First-principles data

According to HSE06 hybrid DFT, SrAl2P2 (P63/mmc, No. 194) has an average volume per atom of 22.7 Å3/atom.

At the r2SCAN meta-GGA level, CaCdCu4O6 (Pmm2, No. 25) (+1% (001) biaxial strain) shows an average volume per atom of 12.1 Å3/atom.

According to PET-MAD-S 1.6 (machine-learned potential), In4Ga2P5As (P3m1, No. 156) (+3% axial strain in the [1-100] direction) has an average volume per atom of 24.7 Å3/atom.

According to r2SCAN meta-GGA, Li2HgSnS2Se2 (Fmm2) has an average volume per atom of 24.5 Å3/atom.

According to SevenNet-0 (machine-learned potential), U2AsN2 (P-3m1, No. 164) has an average volume per atom of 17.2 Å3/atom.

According to rSCAN, bcc Ag (pressurized to 2.5 GPa) has an average volume per atom of 17.0 Å3/atom. When Ag (Fm-3m) at ambient pressure is measured, the volume is 16.87 Å³/atom (diffraction).

According to SevenNet-l3i5 (machine-learned potential), scrutinyite-type SnO2 has an average volume per atom of 12.4 Å3/atom. Measurements on SnO2 (P42/mnm) find a volume of 11.92 Å³/atom (diffraction).

At the rev-vdW-DF2 level, SrGe2P2 (R-3m, No. 166) (-1.5% axial strain in the [0001] direction) shows an average volume per atom of 22.0 Å3/atom.

According to r2SCAN meta-GGA, Ag2Te2O7 (Imma, No. 74) (-0.75% (001) biaxial strain) has an average volume per atom of 12.7 Å3/atom.

At the r2SCAN meta-GGA level, Pb3ZnSSe3 (Amm2, No. 38) (pressurized to 1.5 GPa) shows an average volume per atom of 26.9 Å3/atom.

According to DFT-LDA, Sc6SiTe4S (C2/m, No. 12) has an average volume per atom of 21.9 Å3/atom.

At the r2SCAN+rVV10 level, W2Mo8AlNi (P-1, No. 2) shows an average volume per atom of 15.1 Å3/atom.

According to DFT (PBEsol), Hf5Cr (Cmmm) has an average volume per atom of 19.8 Å3/atom.

At the DFT (PBEsol) level, MgCd2Hg2Se5 (R3m) shows an average volume per atom of 28.1 Å3/atom.

According to r2SCAN+SOC, hexagonal WC (P-6m2, No. 187) has an average volume per atom of 10.4 Å3/atom. Measurements on it find a volume of 10.32 Å³/atom (diffraction).

At the HSE06 hybrid DFT level, Cs4AuH3 (Fmmm, No. 69) (Fmm2 site ordering) shows an average volume per atom of 38.2 Å3/atom.